{"formula": "SnTi5", "sg": "Cmmm", "case": "(1 0 0)-oriented surface, 8.0 Å film", "xc": "HSE", "E_vac − E_F [eV]": 3.96}
{"formula": "SbAsSe4", "sg": "Cm", "xc": "r2SCAN+D3(BJ)", "cell volume per atom [Å3/atom]": 26.2}
{"formula": "alpha-VNaO3", "case": "F_O (2-fold site), 1 in 24", "xc": "r²SCAN", "theoretical occupied-unoccupied gap [eV]": 0.442}
{"formula": "K3LiIrO4", "sg": "C2/c", "case": "neutral K vacancy (9-fold site), 36-atom cell", "xc": "r²SCAN", "theoretical widest gap in the density of states around E_F [eV]": 0.810, "theoretical occupied-unoccupied gap [eV]": 0.000}
{"formula": "CaCs2ICl3", "sg": "Immm", "xc": "LAK", "remark": "doubtful: it includes the strain energy of another functional's geometry", "ΔH_f [eV per atom]": -2.35}
{"formula": "MgCd2Hg4Te7", "sg": "Cm", "case": "Sb substituting for Te (next to 3 Cd and 1 Hg), 1 in 21", "xc": "AM05", "remark": "doubtful: it includes the strain energy of another functional's geometry", "substitutional energy [eV]": 1.29}
{"formula": "Nb8Cu2O21", "sg": "C2/m", "case": "Ge_O (site 3 of 8), 1 in 21", "xc": "r²SCAN", "substitutional energy [eV]": 8.28}
{"formula": "MnCd4S4Se", "sg": "I-4", "case": "(1 0 0)-oriented surface, 13.8 Å film", "xc": "HSE", "maximum local spin moment [μB]": 4.502}
{"formula": "C15 Cr2Ta", "case": "Sn_Ta, 1 in 8", "xc": "MS-PBEl", "substitutional energy [eV]": 0.37}
{"formula": "Ti2GaN", "sg": "P63/mmc", "case": "Ag substituting for Ti, 1 in 16", "xc": "r2SCAN+SOC", "DOS near E_F (about ±0.4 eV) [states/eV per atom]": 0.389}
{"formula": "AlMg7", "sg": "I4/mmm", "xc": "TPSS", "remark": "doubtful", "DOS near E_F (about ±0.4 eV) [states/eV per atom]": 0.447}
{"formula": "TiVRu", "sg": "I4mm", "case": "Nb substituting for Ti, 1 in 9", "xc": "r²SCAN", "unit-cell edge length a [angstrom]": 3.014, "c [angstrom]": 9.379, "mean dopant–neighbour distance over the 14 closest atoms [angstrom]": 2.841, "atomic volume change ΔΩ/Ω_0 [%]": 0.617}
{"formula": "TlBC4N4", "sg": "C2/c", "case": "P_C, 1 in 16", "xc": "GGA-PBEsol", "remark": "doubtful: it relaxed to a cell whose proportions differ from the given one's by over 8%", "substitutional energy [eV]": 1.66}
{"formula": "WVN2", "sg": "P3m1", "case": "Va_W^0 (site 1 of 3), 48-atom cell, from the pure elements", "xc": "vdW-DF-C09", "remark": "doubtful: it includes the strain energy of another functional's geometry", "E_form [eV]": 1.34}
{"formula": "Mo2AlC", "sg": "R3m", "case": "(11-20) surface, 9.0 Å film", "xc": "HISS", "E_vac − E_F [eV]": 3.81}
{"formula": "Ta8Mo", "sg": "I4/mmm", "case": "(101) surface, 12.3 Å film", "xc": "GGA-PBEsol", "surface energy γ [J m-2]": 2.96}
{"formula": "Zn2MnPN4", "sg": "Fmm2", "xc": "LDA", "maximum local spin moment [μB]": 3.546}
{"formula": "FeCoPd2AsP", "sg": "I212121", "xc": "r²SCAN", "mass density [g/cm3]": 9.093, "average nearest-neighbor distance [angstrom]": 2.262, "unit-cell edge length a [angstrom]": 5.155, "lattice parameter b [angstrom]": 5.194, "c [angstrom]": 11.83, "average bond length from P to its 5 closest atoms [angstrom]": 2.215}
{"formula": "ScSbSeTe2", "sg": "C2/m", "case": "2D slab, 2 layers", "xc": "HSE06+D3", "electron affinity [eV]": 4.03}
{"formula": "Cu2HgSiS4", "sg": "Pmn21", "case": "Nb substituting for Si, 1 in 4", "xc": "r²SCAN", "substitutional energy [eV]": -0.10}
{"formula": "MoTaN", "sg": "P4/nmm", "case": "Sn_Ta, 1 in 8", "xc": "optB88-vdW", "remark": "doubtful: it includes the strain energy of another functional's geometry", "substitutional energy [eV]": 4.53}
{"formula": "Hg3S2Se", "sg": "Cm", "case": "neutral Hg vacancy (next to 3 S and 1 Se), 36-atom cell, from the pure elements", "xc": "GGA-PBEsol", "E_form [eV]": 2.25}
{"formula": "Cs4Sb2O5", "sg": "Cm", "xc": "SCAN+rVV10", "remark": "doubtful", "hole effective mass (harmonic mean over directions) [m₀]": 2.053}
{"formula": "La2MnPt3As4", "sg": "P-4m2", "case": "neutral As vacancy (site 2 of 3), 30-atom cell", "xc": "r²SCAN", "remark": "not the ground state", "DOS near E_F (about ±0.4 eV) [states/eV per atom]": 0.355, "electron spin polarization in an energy window around E_F [%]": -8.80, "M_tot per cell [μB]": 13.02, "maximum local spin moment [μB]": 3.930}
{"formula": "WNb2TaS8", "sg": "Imm2", "case": "Vac_S^0 (site 3 of 4), 24-atom cell, from the pure elements", "xc": "LDA", "remark": "doubtful: it includes the strain energy of another functional's geometry", "E_form [eV]": 2.85}
{"formula": "Ga4Al4As7Sb", "sg": "Cm", "case": "Ge substituting for Al (site 4 of 4), 1 in 8", "xc": "LDA", "remark": "doubtful", "M_tot per cell [μB]": 0.000, "maximum local spin moment [μB]": 0.000}
{"formula": "Zn2AlNO2", "sg": "Cmc21", "case": "(100) surface, 9.5 Å film", "xc": "r²SCAN", "surface energy γ [J m-2]": 0.97}
{"formula": "Au3Pt2Y3", "sg": "P31m", "case": "Gd_Y, 1 in 9", "xc": "r²SCAN", "substitutional energy [eV]": 0.20}
{"formula": "RuRh2Al3", "sg": "P4/mmm", "case": "Pb substituting for Al (8-fold site), 1 in 12", "xc": "AM05", "remark": "doubtful: it includes the strain energy of another functional's geometry", "substitutional energy [eV]": 3.69}
{"formula": "Ba2Bi2O2Te3", "sg": "C2/m", "case": "(010) surface, 6.5 Å film", "xc": "SevenNet-0 (machine-learned potential)", "surface energy γ [J m-2]": 0.37}
{"formula": "Cs2TlSb", "sg": "P21/m", "xc": "HSE", "theoretical VBM–CBM gap [eV]": 0.85}
{"formula": "V5S8", "sg": "C2/m", "xc": "GGA-PBEsol", "remark": "doubtful: the moment doesn't fit the electron count, so bands are partly filled on this k-mesh", "DOS near E_F (about ±0.4 eV) [states/eV per atom]": 0.662, "electron spin polarization in an energy window around E_F [%]": 18.43, "maximum local spin moment [μB]": 1.361, "experimental value": "ordered moment = 1.5 μB (for V, neutron diffraction)"}